DFT-PBEsol run on Al2Si2Sr (space group P-3m1), +2% axial strain along [0001] at fixed cross-section finished: electronic DOS in a window of about ±0.2 eV centered on the Fermi energy = 0.142 states/eV per atom, energy relative to the unstrained structure = 2.679 meV atom⁻¹, axial stress under uniaxial loading (tensile positive) = 1.965 GPa
PBE+rVV10L+U run on AgCrTe2 (space group R3m) finished: maximum spin magnetic moment on a single atom = 3.455 μ_B
DFT-PBEsol run on AlLaO3 (space group Imma) finished: electron band mass = 0.63 mₑ
SevenNet-l3i5 (machine-learned potential) run on In3P2Sb (space group I-4m2), P = 3 GPa (remark: without LO-TO splitting) finished: highest Γ-point phonon frequency = 330 cm-1 [measured: In3P2Sb (alloy, F-43m): highest zone-centre phonon = 295 cm⁻¹ (film, room-temperature Raman scattering)]
DFT-PBE run on Al2CdHgIn2O8 (space group Pm), under biaxial strain of -0.8% in the (001) plane finished: energy relative to the unstrained structure = 1.181 meV atom⁻¹, mean in-plane stress (negative in compression) = -1.728 GPa
PBE+U run on Ba2CrMnO6 (space group Fm-3m) finished: mean atomic volume = 13 Å^3/atom
DFT-PBE run on MoO8Ta2V (space group Cm) finished: a = 12.27 Å, b-axis lattice constant = 4.011 Å, unit-cell edge length c = 6.728 Å, calculated density = 6.661 g/cm^3, average nearest-neighbor distance = 1.927 Å, lattice angle β of the conventional cell = 106.5 deg
DFT-PBEsol run on CoFeMn (space group I4mm), ε_[100] = +1%, uniaxial finished: mean atomic volume = 11 Å^3/atom
PET-OMat-S (machine-learned potential) run on TaReS2Te2 (space group P-6m2) (remark: doubtful: it includes the strain energy of another functional's geometry) finished: formation energy = -0.2 eV/atom
MACE-MPA-0 (machine-learned potential) run on ordered InSb0.25As0.75 (space group P-43m), under biaxial strain of +2% in the (001) plane finished: mean atomic volume = 32 Å^3/atom
DFT (LDA) run on ReSeSnTe3 (space group P3m1) finished: electronic DOS in a window of about ±0.2 eV centered on the Fermi energy = 0.664 states/eV per atom
MACE-MPA-0 (machine-learned potential) run on Mn2HgS3 (space group P3m1) finished: formation energy = -0.4 eV/atom
SevenNet-l3i5 (machine-learned potential) run on HfN2W (space group P-6), under biaxial strain of +1.6% in the (0001) plane finished: mean atomic volume = 12 Å^3/atom
SevenNet-0 (machine-learned potential) run on O5TiW (space group Pmm2) (remark: without LO-TO splitting) finished: highest Γ-point phonon frequency = 918 cm-1
DFT (r2SCAN) run on ordered W0.5Mo0.5N (space group Pmma) (remark: doubtful: the cells may differ in a second way, such as a distortion that only some of them made, so their differences needn't come from the stated change) finished: mean atomic volume = 10 Å^3/atom
PET-OMat-S (machine-learned potential) run on matlockite-type BaBrF, ε_[110] = +1.2%, uniaxial finished: mean atomic volume = 27 Å^3/atom [measured: unstrained BaBrF (P4/nmm): volume = 25.20 Å³/atom (diffraction)]
SevenNet-l3i5 (machine-learned potential) run on Cu2O4SiZn (space group P-3m1) (remark: without LO-TO splitting) finished: highest Γ-point phonon frequency = 743 cm-1
DFT-PBE run on Hf2O8TiZr (space group P2) finished: electron band mass = 0.96 mₑ
DFT-PBEsol run on β-quartz O2Si, under biaxial strain of -0.5% in the (0001) plane finished: energy relative to the unstrained structure = 0.370 meV atom⁻¹, mean in-plane stress (negative in compression) = -0.699 GPa
DFT-PBE run on In3Li5O4 (space group C2/m) finished: calculated density = 4.331 g/cm^3, average nearest-neighbor distance = 2.021 Å, a = 9.545 Å, b-axis lattice constant = 6.577 Å, unit-cell edge length c = 6.156 Å, lattice angle β of the conventional cell = 118.5 deg
DFT-PBE run on ordered Mg0.75Zn0.25O (space group R-3m) finished: formation energy = -2.4 eV/atom
DFT-PBE run on Al2NiRu (space group P4/mmm) finished: mean atomic volume = 13 Å^3/atom
SCAN run on Cu2Ge2Sr (space group I4/mmm) (remark: doubtful: it includes the strain energy of another functional's geometry) finished: formation energy = -0.4 eV/atom
SCAN run on AgBiLi2 (space group Pm-3m) (remark: doubtful: it includes the strain energy of another functional's geometry) finished: total-energy difference E − E(ordered Fm-3m) = 79.55 meV atom⁻¹
PET-OMat-S (machine-learned potential) run on HgInNaSc (space group P4/nmm) finished: formation energy = -0.2 eV/atom
MACE-MPA-0 (machine-learned potential) run on Ca2Ni3O8Zr2 (space group I4/mmm) finished: lowest Γ-point phonon frequency excluding acoustic modes (imaginary reported as negative) = -159.0 cm-1
DFT-PBE run on Al3Ba3Ge2Si (space group R32), under biaxial strain of +3% in the (0001) plane finished: a = 7.795 Å, unit-cell edge length c = 15.25 Å, calculated density = 4.136 g/cm^3, average nearest-neighbor distance = 2.927 Å, minimum first-shell coordination distance d_min of Si = 2.561 Å, maximum distance from Si to its first-shell neighbors = 2.561 Å
mBJ run on B3N4Sc (space group Imm2), P = 3 GPa finished: electron band mass = 0.52 mₑ
DFT-PBEsol run on AlNbO4 (space group P-4m2) (remark: doubtful) finished: electron band mass = 0.66 mₑ
DFT (r2SCAN) run on BaHf2O6Sr (space group P4/mmm) finished: formation energy = -3.7 eV/atom
DFT-PBEsol run on SnScSbS4 (space group I-4m2) finished: formation energy = -0.8 eV/atom
GLLB-SC run on GeHf5N8 (space group Pm) (remark: doubtful) finished: harmonic average of the effective mass of holes over crystal directions = 2.238 mₑ